Calculated properties

With PBEsol, we obtain for bcc sodium a volume of 36.3 Å³ per atom. Experiment gives it a volume of 37.98 Å³/atom (78 K, diffraction). With vdW-DF, we obtain for La3In [P63/mmc] (-1.2% biaxial strain in the (10-10) plane) a volume of 34.6 Å³ per atom. When unstrained La3In (Pm-3m) is measured, the volume is 32.88 Å³/atom (diffraction). Calculations on NaBe₃CoF₉ [Cc] with PBE+U yield a volume of 12.5 Å³ per atom. With PET-MAD-S 1.6 (machine-learned potential), we obtain for SrAlGeH [P3m1] a volume of 19.4 Å³ per atom. With MACE-MPA-0 (machine-learned potential), we obtain for AuCoPtSn [F4̄3m] a volume of 16.8 Å³ per atom. With PBEsol, we obtain for Ti₄AlC₂Sn [P6̄m2] a volume of 14.1 Å³ per atom. Calculations on GeSc₄Te₇ [P3̄m1] (+1.6% biaxial strain in the (0001) plane) with vdW-DF-cx yield a volume of 29.7 Å³ per atom. Calculations on WCrRu₂N₄ [P3m1] with SevenNet-l3i5 (machine-learned potential) (remark: not the ground state) yield a volume of 10.5 Å³ per atom. Calculations on BaAl₂ZrO₆ [P2₁/m] (at 3 GPa) with rev-vdW-DF2 yield a volume of 13.7 Å³ per atom. Calculations on A15 Mo3Ga [Pm-3n] (at 3 GPa) with LDA yield a volume of 14.5 Å³ per atom. When Mo3Ga (Pm-3n) at ambient pressure is measured, the volume is 15.05 Å³/atom (2 K, diffraction). Calculations on Mg₁₅Tb₆Fe₈Ge [Fm3̄m] with PBE yield a volume of 20.5 Å³ per atom. With MACE-MPA-0 (machine-learned potential), we obtain for Nb (niobium) (at 3 GPa) a volume of 17.9 Å³ per atom. Experiment gives Nb (Im-3m) at ambient pressure a volume of 18.56 Å³/atom (diffraction).